DFT results

[PBEsol] Ta8Hg [I4/mmm] (remark: without LO-TO splitting): highest zone-center phonon frequency = 183 cm-1
[r2SCAN] tetragonal ordered BaMg2PSb0.5As0.5 [I4mm, no. 107]: formation energy = -1.01 eV/atom
[rSCAN] Sc2Ge2Se7 [C2/m] (remark: doubtful: it includes the strain energy of another functional's geometry): formation energy = -0.83 eV/atom
[r2SCAN+D3(BJ)] triclinic ScAsS3Se [P1, no. 1], in the GaAsS3Se lattice: calculated smallest direct gap = 1.672 eV
[LDA] cubic CuNi [Pm-3m, no. 221], in the PdCu lattice (remark: without LO-TO splitting): highest zone-center phonon frequency = 189 cm-1
[PBEsol] tetragonal Cu5Ag [P4/mmm, no. 123], uniaxial strain ε = -0.75% along [110] (remark: doubtful: the k-mesh, or the interpolation on it, may be too coarse): energy relative to the unstrained cell = 0.160 meV/atom, uniaxial stress, positive in tension = -0.166 GPa
[PBEsol] hexagonal CuSc3Y3Si2 [P-62m, no. 189]: bulk modulus = 77 GPa
[r2SCAN] rhombohedral ordered Mg0.25Cd0.75S0.25Se0.75 [R3m, no. 160], (0001) plane strained biaxially by +2%: energy relative to the unstrained cell = 6.018 meV/atom, mean in-plane stress, positive in tension = 1.739 GPa
[HSE06] orthorhombic ordered Ta0.5Nb0.5PO5 [Amm2, no. 38]: volume = 13.4 Å³/atom
[optB88-vdW] monoclinic AgCu3Ba2 [Cm, no. 8] (remark: doubtful: it includes the strain energy of another functional's geometry): energy of mixing from BaAg2 and BaCu2 in the P6/mmm structure = 11.42 meV/atom
[AM05] Zn2CdAl3Bi3Te3 [Cm] (remark: doubtful: the gap is so narrow that the bands may be inverted): hole mass (harmonic mean over directions) = 0.042 m_e
[LDA] wurtzite BeSe [P63mc]: calculated band gap = 3.93 eV; vs lab value: BeSe (adamantine, F-43m): band gap 4.3 eV (300 K)
[PBEsol] monoclinic CdAu2SiSeS2Te [Cm, no. 8] (remark: doubtful: it relaxed to a cell whose proportions differ from the given one's by over 8%): volume = 23.4 Å³/atom
[r2SCAN] Mg2V2O7 [P-1], +1.6% uniaxial strain along [100], other dimensions held: static dielectric constant = 12.2; vs lab value: unstrained Mg2V2O7 (P-1): static permittivity 10.5 (polycrystal, microwave dielectric measurement)
[SCAN] cubic InAg2Lu [Fm-3m, no. 225]: density of states within about 0.2 eV of the Fermi level = 0.313 states/eV per atom, mean Fermi velocity = 8.127 10⁵ m/s
[HSE06] TaW2N3 [P4/mmm]: formation energy = -0.53 eV/atom
[rev-vdW-DF2] triclinic ZnCuAgSiTe2Se2 [P1, no. 1] (remark: doubtful: it includes the strain energy of another functional's geometry): formation energy = -0.22 eV/atom
[r2SCAN] tetragonal ZnRu2Zr [P4/mmm, no. 123]: density = 9.791 g/cm³, mean distance to the nearest neighbour = 2.707 Å, lattice constant a = 4.308 Å, lattice constant c = 3.279 Å, mean distance from the Ru site to its 12 nearest neighbours = 2.820 Å
[DD-r2SCANH] columbite titanium(IV) oxide: calculated band gap = 4.36 eV; vs lab value: TiO2 (Pbcn): band gap 3.18 eV (powder, nanostructure, valence-loss EELS and UV-VIS diffuse reflectance)
[PBEsol] orthorhombic SnAg3Ba [Fmm2, no. 42]: volume = 25.1 Å³/atom
[r2SCAN] tetragonal MgTe (magnesium telluride) [P4_2/mnm, no. 136]: lattice constant a = 7.794 Å, lattice constant c = 4.641 Å, density = 3.579 g/cm³, mean distance to the nearest neighbour = 2.782 Å, shortest distance from Mg to its first shell of neighbours = 2.782 Å, longest distance from Mg to its first shell of neighbours = 2.817 Å; vs lab value: MgTe (wurtzite, P63mc): density 3.85 g/cm³
[LDA] hexagonal CuBaGe [P6_3/mmc, no. 194]: volume = 24.3 Å³/atom
[SCAN+rVV10] rhombohedral ScYAs2 [R-3m, no. 166]: formation energy = -1.65 eV/atom
[N12] orthorhombic InTiHf3 [Imm2, no. 44]: density of states within about 0.2 eV of the Fermi level = 1.378 states/eV per atom